Calculated properties

compound & symmetry & system & theory & remark & highest phonon wavenumber at q = 0 (without LO–TO splitting) [1/cm] & measured \\
\hline
Sr4ZrPb3O12 & P-1 & -1.6% biaxial strain in the (010) plane & GGA-PBEsol & without LO-TO splitting & 686 & - \\
LaCaPTe & #160 & - & GGA-PBEsol & without LO-TO splitting & 235 & - \\
Zr$_{2}$CSi & #194 & - & HSE & without LO-TO splitting & 573 & - \\
Mg$_{2}$GeO$_{4}$ & #74 & external pressure of 16 GPa & r²SCAN & without LO-TO splitting & 873 & Mg2GeO4 (Fd-3m) at ambient pressure: highest zone-centre phonon = 777 cm⁻¹ (powder, Raman) \\
MgTi2O4 & Fd-3m & +3% biaxial strain in the (110) plane, other dimensions held & GGA-PBEsol & without LO-TO splitting & 594 & - \\
AlBN$_{2}$ & #115 & under biaxial strain of -1% in the (001) plane & r²SCAN & without LO-TO splitting & 1104 & - \\
SrCaMgAsSb & Cmc21 & - & GGA-PBEsol & without LO-TO splitting & 271 & - \\
SnPd$_{2}$Y & #225 & - & BEEF-vdW & without LO-TO splitting & 163 & - \\
TlF & P4/nmm & at 1.5 GPa & vdW-DF3-opt2 & without LO-TO splitting & 212 & - \\
wurtzite CdSe & #186 & - & GGA-PBEsol & without LO-TO splitting & 184 & - \\
In$_{4}$S$_{4}$TeSe & #44 & - & r²SCAN & without LO-TO splitting & 345 & - \\
Y$_{3}$SbS$_{2}$ & #71 & - & MACE-MPA-0 (machine-learned potential) & without LO-TO splitting & 235 & - \\